{"compound": "tetragonal TaScSr2O6", "space_group": "P4/mmm", "method": "PBEsol", "remark": "doubtful", "hole eff. mass (directional harmonic avg.) [m0]": 1.518}
{"compound": "trigonal AlGaCu2O4", "space_group": "P-3m1", "system": "under biaxial strain of +1.2% in the (0001) plane", "method": "PBEsol", "elastic strain energy [meV/atom]": 2.595, "mean in-plane normal stress in the tension-positive convention [GPa]": 3.546}
{"compound": "hexagonal Mo3WSe2Te6", "space_group": "P-6m2", "system": "shear strain of +1.12% between the [11-20] and [1-100] directions", "method": "rev-vdW-DF2", "elastic strain energy [meV/atom]": 0.507, "tangential stress [GPa]": 0.606}
{"compound": "Ba2SrCaTi4O12", "space_group": "I4/mmm", "system": "+2% biaxial strain in the (110) plane, other dimensions held", "method": "PBE0", "calculated band gap E_g [eV]": 4.00}
{"compound": "orthorhombic Sn3In5Au3Sb", "space_group": "Amm2", "system": "under biaxial strain of -0.75% in the (001) plane", "method": "PBEsol", "cell volume per atom [A^3/atom]": 25.4}
{"compound": "monoclinic ScLaBr4Cl2", "space_group": "Pm", "method": "PBEsol", "remark": "doubtful: it relaxed to a cell whose proportions differ from the given one's by over 8%", "effective mass of electrons [m0]": 1.94}
{"compound": "orthorhombic CuCsO2", "space_group": "Cmcm", "system": "under biaxial strain of +1.5% in the (001) plane", "method": "PBEsol", "cell volume per atom [A^3/atom]": 22.1, "measured": "unstrained CuCsO2 (Cmcm): volume 21.59 Å³/atom (diffraction)"}
{"compound": "MgCd2ZnO4", "space_group": "Pm", "method": "PBE", "effective mass of electrons [m0]": 0.14}
{"compound": "cubic K3Cs", "space_group": "Fm-3m", "method": "PBE+D4", "lowest zone-center optical phonon frequency (negative if imaginary) [cm-1]": 46.47}
{"compound": "In4GaP5", "space_group": "Imm2", "system": "-3.6% uniaxial strain along [001]", "method": "PBEsol", "hole eff. mass (directional harmonic avg.) [m0]": 0.139, "elastic strain energy [meV/atom]": 5.976, "uniaxial stress σ (positive in tension) [GPa]": -2.077}
{"compound": "hexagonal MoMnCS", "space_group": "P-6m2", "method": "MACE-MPA-0 (machine-learned potential)", "formation enthalpy [eV atom⁻¹]": -0.17}
{"compound": "trigonal GeSi3O8", "space_group": "P3", "method": "r2SCAN+D3(BJ)", "hole eff. mass (directional harmonic avg.) [m0]": 1.919}
{"compound": "rhombohedral ScLaO3", "space_group": "R-3c", "system": "at a pressure of 4 GPa", "method": "SCAN", "effective mass of electrons [m0]": 1.12}
{"compound": "orthorhombic Ru4NbMoTi2", "space_group": "Pmmm", "system": "under biaxial strain of -3.6% in the (100) plane", "method": "PBE", "DOS within ~0.2 eV of E_F [states/eV per atom]": 0.915, "elastic strain energy [meV/atom]": 47.37, "mean in-plane normal stress in the tension-positive convention [GPa]": -13.43}
{"compound": "As", "system": "sheet, +3% uniaxial strain in its plane, at right angles to a shortest lattice vector", "method": "LDA", "effective mass of electrons [m0]": 0.38}
{"compound": "Au", "method": "optB88-vdW", "DOS within ~0.2 eV of E_F [states/eV per atom]": 0.285, "⟨v_F⟩ [10⁵ m/s]": 13.73, "Hill shear modulus [GPa]": 24.28, "Hill-averaged Young's modulus [GPa]": 69.02, "elastic stiffness coefficient c11 [GPa]": 162.2, "elastic stiffness coefficient c12 [GPa]": 139.1, "measured": "shear modulus 27.6 GPa, Young's modulus 77 GPa (293 K), C11 186 GPa (fcc, single crystal, 298 K), C12 157 GPa (fcc, single crystal, 298 K)"}
{"compound": "2H-AlCuO2", "method": "PBE", "crystallographic density D_x [g/cc]": 4.964, "mean nearest-neighbour distance [Å]": 1.891, "lattice constant a [Å]": 2.882, "lattice parameter c [Å]": 11.39, "mean distance d_avg of the 6 nearest atoms from the Al site [Å]": 1.926, "measured": "a = 2.858, c = 11.293 Å (diffraction); AlCuO2 (rhombohedral, R-3m): density 5.104 g/cm³ (X-ray)"}
{"compound": "B20 NiSi", "system": "[111] axis strained uniaxially by +1.2%", "method": "PBEsol", "DOS within ~0.2 eV of E_F [states/eV per atom]": 0.335, "elastic strain energy [meV/atom]": 0.951, "uniaxial stress σ (positive in tension) [GPa]": 2.324}
{"compound": "trigonal TiZrHfPb3O9", "space_group": "P3m1", "system": "biaxially strained by +2% in the (0001) plane, cell otherwise fixed", "method": "r2SCAN", "calculated E_g (direct) [eV]": 3.182}
{"compound": "19H-SiC", "system": "under biaxial strain of +2.25% in the (11-20) plane", "method": "r2SCAN", "lattice constant a [Å]": 3.125, "lattice parameter c [Å]": 48.91, "crystallographic density D_x [g/cc]": 3.102, "mean nearest-neighbour distance [Å]": 1.898, "minimum first-shell coordination distance d_min of C [Å]": 1.897, "longest C bond length in the first coordination shell [Å]": 1.932, "measured": "unstrained SiC (19H, P3m1): a = 3.08, c = 47.85 Å; unstrained SiC (phase not stated): density 3.2 g/cm³ (fibre)"}
{"compound": "orthorhombic GaFeNa2F7", "space_group": "Imma", "method": "PBE+U", "largest single-site spin moment (m_max) [Bohr magnetons]": 3.780}
{"compound": "rock-salt HfN", "space_group": "Fm-3m", "method": "LDA", "elastic stiffness coefficient c44 [GPa]": 126.8, "Poisson's ratio (Voigt–Reuss–Hill average)": 0.259, "polycrystalline longitudinal sound velocity [km s⁻¹]": 6.143, "polycrystalline transverse sound velocity [km s⁻¹]": 3.506, "Debye temperature from elastic constants [K]": 519.3, "measured": "C44 150 GPa (rock salt), Poisson's ratio 0.25 (cubic), Debye temperature 421 K (B1, calorimetric, computed per mole of metal atoms, not per mole of all atoms, low-temperature specific heat)"}
{"compound": "B11 TiAg", "space_group": "P4/nmm", "method": "PBEsol", "lowest zone-center optical phonon frequency (negative if imaginary) [cm-1]": 97.67}
{"compound": "trigonal AuInSb2", "space_group": "P3m1", "method": "PET-OMat-S (machine-learned potential)", "lowest zone-center optical phonon frequency (negative if imaginary) [cm-1]": 40.42}